Within MACE-MPA-0 (machine-learned potential), SrTeO4 (P2/c, #13) is found to have an E_form of -1.93 eV atom⁻¹.
Within HSE06+D3(BJ), a two-dimensional (2D) nanosheet of ThBrCl (P21/m, #11) (thickness 1 layer) is found to have a density of states N(E) averaged over approximately E_F ± 0.2 eV of 0.320 states/eV per atom.
TiRhCu (I4mm, #107) was studied in PET-OMat-S (machine-learned potential), where its average volume per atom equals 14.1 A^3/atom.
The (100) surface of Ni5Al3 (Pbam) (9.9 Å film) was studied in DFT (PBEsol), where its surface energy σ equals 2.43 J/m^2.
Within r2SCAN meta-GGA, the point defect Cu_Ni in ScPd2Ni (P4/mmm, #123) (12.5% Cu doping) (remark: doubtful) is found to have a total spin magnetic moment of the cell of 2.328 μB.
Within r2SCAN meta-GGA, the (101) facet of Fe5Ir (P4/mmm, #123) (10.7 Å thick film) is found to have a nearest-neighbor distance averaged over all atoms of 2.478 Å, a distance between the top and bottom atomic planes of the slab of 9.943 Å and a minimum nearest-neighbour distance of 2.391 Å.
Within HSE06 hybrid DFT, the (100) facet of LaRuCoB2 (I-4m2, #119) (5.6 Å thick film) (remark: doubtful: it includes the strain energy of another functional's geometry) is found to have a surface energy σ of 2.40 J/m^2.
hcp Au was studied in DFT (PBEsol), where its average volume per atom equals 17.0 A^3/atom. In the lab, it shows a volume of 17.77 Å³/atom (diffraction).
Within DFT (PBEsol), Sc8C2O (C2/m, #12) is found to have a density of states N(E) averaged over approximately E_F ± 0.4 eV of 1.045 states/eV per atom, a VRH shear modulus G of 49.51 GPa, a Young's modulus E in the Hill approximation of 125.3 GPa, a Poisson's ratio ν_H in the Hill approximation of 0.265, a polycrystalline longitudinal sound velocity of 6.698 km/s and a shear sound speed (polycrystalline) of 3.786 km/s.
The point defect Co_Ga in wurtz-stannite AgCd2GaS4 (1/4 substitution) was studied in optB88-vdW (remark: doubtful), where its calculated largest energy gap near the Fermi level equals 0.496 eV. Experiment gives undoped AgCd2GaS4 (Pmn21) a band gap of 2.28 eV (single crystal, 297 K, optical absorption edge).
The neutral point defect V_In (site 3 of 8) in a sheet of ordered InSe0.75S0.25 (32-atom simulation cell) was studied in r2SCAN+rVV10 (remark: doubtful: the cells may differ in a second way, such as a distortion that only some of them made, so their differences needn't come from the stated change), where its total spin magnetic moment of the cell equals 0.333 μB and its maximum local spin moment equals 0.029 μB.
Within mBEEF, the (010) facet of CdZn2Se3 (Cc, #9) (18.4 Å thick film) is found to have a calculated smallest valence-to-conduction band gap at the same k-point of 1.927 eV.
Within BEEF-vdW, MnPtAl (P63/mmc) is found to have a density of states N(E) averaged over approximately E_F ± 0.2 eV of 0.577 states/eV per atom, a spin polarisation in the vicinity of the Fermi level of -36.28 % and a maximum local spin moment of 3.275 μB.
Within vdW-DF-cx, the (010) surface of Sc2Te3 (Immm) (14.4 Å film) is found to have an electron affinity χ of 4.39 eV.
Within MACE-MPA-0 (machine-learned potential), ErNiC2 (Amm2, #38) is found to have an average volume per atom of 12.0 A^3/atom.
Within HSE06 hybrid DFT, the (110) facet of K2Li2SnTe4 (Fmm2, #42) (8.6 Å thick film) is found to have a calculated bandgap energy of 2.24 eV.
Within HSE06 hybrid DFT, ordered Cs2Te0.5S0.5Se2 (Cm, #8) is found to have an average volume per atom of 40.6 A^3/atom.
Rh substituting for Ti in L12 TiIr3 (Pm-3m) (1 in 8) was studied in r2SCAN meta-GGA, where its density of states N(E) averaged over approximately E_F ± 0.4 eV equals 0.702 states/eV per atom.
Within r2SCAN meta-GGA, the (010) facet of TiAl (Pmma, #51) (17.4 Å thick film) is found to have a surface energy σ of 1.64 J/m^2.
Within TASK, ordered Li2MgSi0.5Ge0.5 (Cmm2, #35) is found to have a calculated largest energy gap near the Fermi level of 0.715 eV and a calculated HOMO-LUMO energy gap ΔE_HL of 0.715 eV.
The point defect Hg_Ga in ordered ZrPtGa0.5Al0.5 (P-6m2, #187) (1/6 substitution) was studied in rVV10, where its density of states N(E) averaged over approximately E_F ± 0.4 eV equals 0.647 states/eV per atom.
Within DFT (PBEsol), Pt3RhNi2Al6 (I4mm) is found to have an average volume per atom of 13.3 A^3/atom.
A neutral Ti-on-Au antisite (next to 8 Au, 2 Ti and 2 Zr) in ZrTiAu6 (C2/m) (32-atom cell) was studied in r2SCAN meta-GGA, where its density of states N(E) averaged over approximately E_F ± 0.4 eV equals 0.680 states/eV per atom.
Within DFT-LDA, Ti2ZnSn (P4/mmm, #123) is found to have a density of states N(E) averaged over approximately E_F ± 0.4 eV of 0.839 states/eV per atom.